crystal	symmetry	system	method	computed energy band gap [eV]	experiment
In7AlSb8	F-43m	-	HSE06 hybrid DFT	0.6	-
Cs8W3TeO16	Pm	-	HSE06 hybrid DFT	5.2	-
RbNbTe2	P6_3/mmc	-	HSE06 hybrid DFT	0.9	-
galena (PbS)	Fm-3m	-	HSE06 hybrid DFT	0.9	band gap = 0.41 eV (powder, diffuse reflectance)
Zn4Se3Cl2	P2_1	-	HSE06 hybrid DFT	2.6	-
ordered Ba0.5Ca0.5H2	Pnma	-	G0W0 with spin-orbit coupling	3.4	-
wurtzite ZnS	P63mc	-	r²SCAN+rVV10	2.8	band gap = 3.91 eV (2H, 2 K, gap at Gamma)
Mg27Cd8PoTe36	Pm	-	HSEsol	1.8	-
In6Ga7BiP14	R3	-	r²SCANh	0.9	-
ordered ReTe0.75S1.25	R3m	-	r²SCAN+rVV10	0.2	-
SrAl2Te4	P4/nbm	-	HSE06 hybrid DFT	2.2	-
Na3ScCl6	P1	-	r²SCAN+rVV10	3.9	-
TlAgMgCdSe4	Pc	-	HSE06 hybrid DFT	1.2	-
CdZn(NH2)F3	P21	-	HSE06 hybrid DFT	4.4	-
AgGaTeSe	I2_12_12_1	-	HSE06 with spin-orbit coupling	1.1	-
LiBe2BO4	Pmn2_1	-	an optimally tuned hybrid	11.6	-
K7CuTa8O24	P4mm	-	r2SCAN meta-GGA	0.9	-
Ba4Ir6O19	I23	-	HSE06 hybrid DFT	0.9	-
Zr2O	Pnnm	-	r2SCAN meta-GGA	0.0	-
Sr2Ca3Si2N6	C2/c	-	DD-r²SCANH with spin-orbit coupling	3.6	-
RbAl3Sn2As6	I-4m2	-	HSE06 hybrid DFT	0.1	-
1T-TiTe2	P-3m1	-	rev-vdW-DF2	0.0	band gap = 0 eV (metallic, no gap)
NaMgAs	P4/nmm	-	r2SCAN meta-GGA	1.7	-
GaNbSi2N4	P-6m2	-	r2SCAN meta-GGA	0.0	-
Rb2Pb2Ti2O7	P-3m1	-	DD-r²SCANH with spin-orbit coupling	5.3	-
Mo3OS5	Cm	-	HSE06 hybrid DFT	1.5	-
BaSrCaH4Cl2	P4/nmm	-	HSE06 hybrid DFT	2.6	-
AuAlTe2	Ibam	-	HSE06 hybrid DFT	1.4	-
Ag2In2TeSe3	C2	-	r²SCAN+rVV10	0.4	-
AlTi4Ge2AsO16	Pmma	-	HSE06 hybrid DFT	2.9	-
Ni16Ge4Si4C	Cm	no spin	r2SCAN meta-GGA	0.0	-
W12Po2Se11S11	P31m	-	HSE06 hybrid DFT	0.6	-